First-principles data

According to HSEsol, Nb2S9 [C2] has a calculated band gap of 2.14 eV.

At the DFT-PBE level, ScIrSn [Imm2] shows a calculated band gap of 0.00 eV.

At the DFT-HSE06 level, LaAsTe [Pnma] shows a calculated band gap of 0.44 eV.

According to DFT-HSE06, imiterite (Ag2HgS2) [P21/c] has a calculated band gap of 1.44 eV.

At the DFT-HSE06 level, CsKAu2 [Fm-3m] shows a calculated band gap of 0.50 eV.

According to r2SCANh, YHS [P-6m2] has a calculated band gap of 2.69 eV.

Measurements on HgSO4 (Pmn21) find a band gap of 4.13 eV (298 K, UV-Vis-NIR transmittance). According to r2SCANh, HgSO4 [C2] has a calculated band gap of 3.62 eV.

At the r2SCANh level, BeGeAs2 [I-42d] shows a calculated band gap of 1.38 eV.

At the G0W0 with spin-orbit coupling level, CaLu2O4 [R-3m] shows a calculated band gap of 6.17 eV.

According to r2SCAN+rVV10, CsEu2Br4Cl [I4/mcm] has a calculated band gap of 1.13 eV.

At the DD-r2SCANH level, Mg3Sc2Si3O12 [I-42d] shows a calculated band gap of 8.57 eV.

At the DFT-HSE06 level, LiPF6 [R-3] shows a calculated band gap of 10.80 eV.

Experiment gives SnS (orthorhombic distorted rocksalt) a band gap of 1.1 eV. At the DFT-r2SCAN level, SnS [P63mc] shows a calculated band gap of 1.93 eV.

At the DFT-HSE06 level, RbClO3 [R3m] shows a calculated band gap of 6.66 eV.

According to DFT-HSE06, TcF4 [Fdd2] has a calculated band gap of 3.92 eV.

At the DFT-PBE level, Ti3Fe3BeSi2 [P-62m] shows a calculated band gap of 0.00 eV.